{"compound": "orthorhombic CrO3S", "space_group": "Pnma, #62", "method": "PBE", "volume [Å3/atom]": 13.2}
{"compound": "La4Yb3Rh4Te5", "space_group": "R-3m", "method": "PBE", "volume [Å3/atom]": 28.9}
{"compound": "monoclinic AlCa2O6Os", "space_group": "P2_1/c, #14", "method": "r2SCAN", "volume [Å3/atom]": 10.8}
{"compound": "triclinic Cr2O5V", "space_group": "P-1, #2", "method": "r²SCAN+U", "volume [Å3/atom]": 10.0}
{"compound": "rhombohedral Cu3KO2", "space_group": "R3m, #160", "method": "r2SCAN", "volume [Å3/atom]": 22.4}
{"compound": "trigonal AgGaSe2", "space_group": "P3_221, #154", "observed": "AgGaSe2 (I-42d): volume = 24.42 Å³/atom (diffraction)", "method": "r²SCAN+rVV10", "volume [Å3/atom]": 23.6}
{"compound": "MnRe2O8", "space_group": "C2/m", "method": "r²SCAN+rVV10", "volume [Å3/atom]": 14.4}
{"compound": "cubic Au2CdY", "space_group": "Fm-3m, #225", "method": "r2SCAN", "volume [Å3/atom]": 20.8}
{"compound": "orthorhombic FFeH2O2", "space_group": "C222_1, #20", "method": "r2SCAN", "volume [Å3/atom]": 10.6}
{"compound": "monoclinic AgCd2F6", "space_group": "C2/m, #12", "method": "r2SCAN", "volume [Å3/atom]": 13.3}
{"compound": "CrB-type GaLa", "space_group": "Cmcm, #63", "method": "r2SCAN", "volume [Å3/atom]": 28.0}
{"compound": "triclinic AsCl4N3S20", "space_group": "P1, #1", "method": "r²SCAN+D4", "volume [Å3/atom]": 27.6}
{"compound": "tetragonal CuO4Re", "space_group": "I-4, #82", "method": "PBE", "volume [Å3/atom]": 26.1}
{"compound": "orthorhombic B2Co2GdNi", "space_group": "Cmmm, #65", "method": "r2SCAN", "volume [Å3/atom]": 10.9}
{"compound": "Co2VO4", "space_group": "Imma", "method": "r2SCAN", "volume [Å3/atom]": 10.3}
{"compound": "ZrCo", "space_group": "Cmcm", "observed": "ZrCo (Pm-3m): volume = 16.09 Å³/atom (diffraction)", "method": "r2SCAN", "volume [Å3/atom]": 16.4}
{"compound": "hexagonal PaRb2Se6Ta", "space_group": "P6_3/mmc, #194", "method": "r²SCAN+rVV10", "volume [Å3/atom]": 31.6}
{"compound": "trigonal MnO3Se", "space_group": "P-31m, #162", "observed": "MnO3Se (P21/c): volume = 14.35 Å³/atom (293 K, diffraction)", "method": "r²SCAN+U", "volume [Å3/atom]": 19.3}
{"compound": "orthorhombic Br2Cl4Sn3", "space_group": "Amm2, #38", "method": "optB86b-vdW", "volume [Å3/atom]": 27.6}
{"compound": "Li2SiF6", "space_group": "P-31m", "method": "HSE06", "volume [Å3/atom]": 9.2}
{"compound": "orthorhombic CrLi3N2", "space_group": "Ibam, #72", "method": "r2SCAN", "volume [Å3/atom]": 9.2}
{"compound": "monoclinic Au4Hg2S3Se", "space_group": "P2_1, #4", "method": "r²SCAN+rVV10", "volume [Å3/atom]": 22.9}
{"compound": "rhombohedral O6Pb2WZn", "space_group": "R-3, #148", "method": "HSE06", "volume [Å3/atom]": 12.8}
{"compound": "ZnBeGe2N4", "space_group": "P-4m2", "method": "r²SCANh", "volume [Å3/atom]": 10.1}